First-principles data

[GGA-PBEsol] CuTlO2 (R-3m): cell volume per atom = 12.1 Å3/atom
[LDA] CO2 (No. 180), pressurized to 6 GPa: cell volume per atom = 7.8 Å3/atom; vs measured: CO2 (Pa-3) at ambient pressure: volume 14.82 Å³/atom (150 K, diffraction)
[PET-OMat-S (machine-learned potential)] zincblende CdS, (001)-plane biaxial strain: -3%: cell volume per atom = 25.6 Å3/atom; vs measured: unstrained CdS (F-43m): volume 24.81 Å³/atom (diffraction)
[GGA-PBEsol] potassium niobium oxide (KNbO3) (No. 38): cell volume per atom = 12.8 Å3/atom; vs measured: volume 12.94 Å³/atom (diffraction)
[PBE+U] FeB4O7 (No. 63): cell volume per atom = 7.9 Å3/atom
[GGA-PBEsol] Fe2CoPt2Ir3 (Pmm2), -3% biaxial strain in the (010) plane: cell volume per atom = 12.9 Å3/atom
[WC] sodium lanthanum zirconium oxide (NaLaZr2O6) (No. 123): cell volume per atom = 13.8 Å3/atom
[EAM (force field)] intermetallic Co3PdNi2 (No. 156): cell volume per atom = 11.8 Å3/atom
[GGA-PBE] lanthanum silver oxide (LaAgO2) (No. 187), (0001)-plane biaxial strain: -4.5%: cell volume per atom = 17.3 Å3/atom
[rSCAN] δ′-NbN (No. 194): cell volume per atom = 10.9 Å3/atom; vs measured: volume 10.55 Å³/atom (diffraction)
[PET-OMAD-S (machine-learned potential)] zirconium oxide (ZrO2) (No. 137): cell volume per atom = 11.1 Å3/atom; vs measured: volume 11.13 Å³/atom (diffraction)
[CHGNet 0.3.0 (machine-learned potential)] tantalum tungsten molybdenum silicide (TaWMo2Si8) (No. 119), (001)-plane biaxial strain: +3%: cell volume per atom = 14.2 Å3/atom